crystal & symmetry & case & theory & remark & result & experiment \\
\hline
KCs$_3$H$_4$S$_2$Se$_2$ & P1 & - & MS-B86bl & - & hole mass (harmonic mean over directions) 1.643 m_e; energy of mixing from Cs2H2SSe and K2H2SSe in the P-1 structure 7.716 meV/atom & - \\
BiSr₈Sb₂AsBr₄ & Pm, No. 6 & - & MACE-MPA-0 (machine-learned potential) & - & shear modulus (Hill average) 11.28 GPa; Young's modulus (Hill average) 28.45 GPa; highest zone-centre vibration of the computed cell 160.4 cm⁻¹; energy of mixing from Sr4SbAsBr2 and Sr4BiSbBr2 in the P21/m structure 4.394 meV/atom; Poisson's ratio (Hill average) 0.261; longitudinal speed of sound in a polycrystal 2.846 km/s & - \\
YF$_3$(0001) surface & P$\bar{3}$c1 & 10.4 Å thick film & DFT-r2SCAN & - & calculated smallest direct gap 8.209 eV & - \\
Ta3NbPd8 & Immm & - & DFT (LDA) & - & density of states within about 0.4 eV of the Fermi level 0.597 states/eV per atom & - \\
Zn$_3$Au$_4$Ni(1 1 0) surface & P4/mmm & 6.6 Å thick film & AM05 & - & work function 4.80 eV & - \\
Co$_2$Ta & Fd$\bar{3}$m & $\mathrm{Mn_{Ta}}$, doped with 25% manganese & DFT-PBEsol & - & lattice constant a 6.589 Å; mean distance from the doped site to its 16 nearest neighbours 2.746 Å; change in volume per atom -2.405 % & - \\
Sn2Si5Ge7 & P1 & - & DFT-HSE06 & - & calculated widest gap near the Fermi level 0.865 eV; calculated gap between filled and empty levels 0.865 eV & - \\
TiW$_2$Si$_2$C$_5$ & R3m & $\mathrm{Ge_{C}}$ (site 3 of 5), 1 out of 20 & DFT-PBEsol & - & density of states within about 0.4 eV of the Fermi level 0.398 states/eV per atom & - \\
In$_3$Ag$_2$RhLa$_3$ & P31m & $\mathrm{In_{Ag}}$[0], supercell size: 27 atoms, reference: pure elements & DFT-r2SCAN & - & defect formation energy -0.52 eV & - \\
GaFe$_5$ & C2/m & $\mathrm{In_{Ga}}$, 1 out of 4 & DFT-PBEsol & - & substitution energy 1.47 eV & - \\
Zn$_3$CdS$_2$Te$_2$(11$\bar{2}$0) surface & P3m1 & 6.2 Å thick film & DFT-r2SCAN & - & calculated smallest direct gap 2.305 eV & - \\
SnAlTi$_2$ & P4/mmm & $\mathrm{V_{Al}}$[0], supercell size: 32 atoms, reference: pure elements & DFT-PBEsol & - & defect formation energy 1.95 eV & - \\
CrNbN & P4/nmm & $\mathrm{Se_{N}}$, 1 out of 8 & r2SCAN+SOC & - & substitution energy 4.15 eV & - \\
Ni$_2$RuW & I4/mmm & - & WC & - & density of states within about 0.2 eV of the Fermi level 1.101 states/eV per atom; mean Fermi velocity 2.446 10⁵ m/s & - \\
Pt$_2$Co$_4$TaTi & Pmm2 & $\mathrm{V_{Co}}$[0] (site 4 of 4), supercell size: 32 atoms, reference: pure elements & DFT-r2SCAN & doubtful & defect formation energy 1.50 eV & - \\
TiTaB3 & Cmcm & (001) surface, 7.7 Å film & DFT-r2SCAN & - & surface energy 3.85 J/m2 & - \\
Ni$_6$Sc$_2$B & Fm$\bar{3}$m & $\mathrm{C_{B}}$, 1 out of 4 & DFT-HSE06 & - & substitution energy 1.09 eV & - \\
MgCuAgZn6 & Cm & - & PET-OMat-S (machine-learned potential) & - & volume 15.3 Å³/atom & - \\
IrCoNi4Al6 & Fmm2 & Ga substituting for Al (next to 6 Al, 2 Co, 2 Ir and 4 Ni), 1 in 12 & DFT-HSE06 & - & density of states within about 0.4 eV of the Fermi level 0.310 states/eV per atom & - \\
In$_3$NiCa$_3$Ge$_2$ & P$\bar{6}$2m & - & DFT-r2SCAN & - & lattice constant a 7.328 Å; lattice constant c 4.325 Å; density 5.521 g/cm³; mean distance to the nearest neighbour 2.881 Å; shortest distance between two atoms 2.787 Å & - \\
W$_2$ZrO$_8$ & C2/m & - & GW (G₀W₀@r2SCAN) & - & calculated band gap 5.49 eV & W2ZrO8 (P213): optical gap 4.0 eV (at an unstated temperature) \\
InZnRhZr & F$\bar{4}$3m & $\mathrm{V_{Rh}}$[0], supercell size: 32 atoms & DFT-r2SCAN & - & density of states within about 0.4 eV of the Fermi level 0.390 states/eV per atom & - \\
LiLa2O3H & Immm & (010) surface, 5.6 Å film & N12-SX & - & ionization energy 3.93 eV & - \\
Ti4Co7Ge6 & Im-3m & - & DFT-HSE06 & - & density of states within about 0.4 eV of the Fermi level 0.631 states/eV per atom & - \\
Cs2TeI4 & I4/mmm & - & DFT-PBEsol & - & energy of formation -1.13 eV/atom & - \\
AlIn$_3$P$_3$As & Cm & $\mathrm{In_{P}}$[0] (site 1 of 2), supercell size: 32 atoms & HSEsol & doubtful: the moment doesn't fit the electron count, so bands are partly filled on this k-mesh & calculated widest gap near the Fermi level 0.214 eV; calculated gap between filled and empty levels 0.000 eV; net spin moment of the cell 1 μB; largest spin moment on one atom 0.129 μB & - \\
AlB2-type ScB$_2$ & P6/mmm & $\mathrm{Ga_{B}}$, 1 out of 16 & rSCAN & doubtful: it includes the strain energy of another functional's geometry & substitution energy 2.34 eV & - \\
Zn$_3$ZrY$_2$ & P$\bar{3}$m1 & $\mathrm{Zr_{Y}}$[0], supercell size: 36 atoms & r2SCAN+SOC & - & density of states within about 0.4 eV of the Fermi level 0.839 states/eV per atom & - \\
ZnAg$_2$La & R$\bar{3}$m & $\mathrm{Zn_{La}}$[0], supercell size: 32 atoms & DFT-r2SCAN & - & density of states within about 0.4 eV of the Fermi level 0.563 states/eV per atom & - \\
AlPt$_4$Sr$_2$Si$_3$ & P$\bar{4}$m2 & - & rev-vdW-DF2 & - & density of states within about 0.4 eV of the Fermi level 0.534 states/eV per atom & - \\
CaRh2GaGe & I4mm & Cd substituting for Ga, 1 in 5 & DFT-PBEsol & - & substitution energy 1.59 eV & - \\
Zn$_3$MgSe$_3$Te & P3m1 & $\mathrm{I_{Te}}$, 1 out of 4 & DFT-r2SCAN & - & lattice constant a 4.171 Å; lattice constant c 13.60 Å; mean distance from the doped site to its 4 nearest neighbours 2.862 Å; change in volume per atom 2.085 % & - \\